| Compound | Symmetry | Theory | V/N [A^3/atom] | experiment |
|---|---|---|---|---|
| ZnSiN2 | R-3m | SevenNet-0+D3(BJ) (machine-learned potential) | 8.6 | - |
| Hf₂Ni₃Si₄ | No. 64 | GGA-PBEsol | 13.2 | - |
| rhombohedral MoS₂ | - | rev-vdW-DF2 | 18.0 | volume = 17.73 Å³/atom (diffraction) |
| In₂AlGa₅O₁₂ | No. 1 | MACE-MPA-0+D3(BJ) (machine-learned potential) | 11.4 | - |
| KBiPb | No. 74 | GGA-PBEsol | 34.9 | - |
| AlScO₃ | No. 156 | PBE+D3(BJ) | 11.1 | AlScO3 (Pnma): volume = 9.30 Å³/atom (diffraction) |
| NiCuSi | No. 216 | PET-OMat-S (machine-learned potential) | 13.3 | - |
| Ruddlesden-Popper Ba₂PbO₄ | - | MACE-MPA-0 (machine-learned potential) | 18.4 | volume = 17.44 Å³/atom (diffraction) |
| Cs₂LiSbI₆ | No. 38 | GGA-PBE | 46.9 | - |
| ordered W₀.₇₅Mo₀.₂₅O₃ | No. 99 | GGA-PBEsol | 13.9 | - |
| Au2P3TeI2 | Pm | PET-OMat-S (machine-learned potential) | 27.1 | - |
| anatase IrO2 | I41/amd | r2SCAN+D3(BJ) | 12.0 | IrO2 (P42/mnm): volume = 10.68 Å³/atom (diffraction) |
| CuAlO2 | Pna21 | GGA-PBEsol | 10.9 | CuAlO2 (R-3m): volume = 10.04 Å³/atom (diffraction) |
| Na₃PS₂Se₂ | No. 4 | PET-OMAD-S (machine-learned potential) | 22.3 | - |
| zinc-blende SiGe | F-43m | r²SCAN | 21.3 | - |
| FePd | No. 194 | PET-OMat-S (machine-learned potential) | 13.9 | - |
| MgZn₃Sn₂O₈ | No. 6 | MACE-MPA-0 (machine-learned potential) | 12.0 | - |
| Tl₂ZnI₃Cl | No. 4 | PET-OMAD-S (machine-learned potential) | 36.2 | - |
| Ba₂TiNbS₆ | No. 164 | r²SCAN | 23.5 | - |
| CsPbIClBr | No. 47 | SevenNet-0 (machine-learned potential) | 44.5 | - |
| La₃AlO₆ | No. 36 | SevenNet-0 (machine-learned potential) | 15.8 | - |
| ordered GaAs₀.₂₅P₀.₇₅ | No. 215 | PBE+D3(BJ) | 21.3 | - |
| rock-salt SnTe | - | GGA-PBE | 32.7 | volume = 31.11 Å³/atom (diffraction) |
| layered LiTiO₂ | - | r²SCAN | 9.0 | - |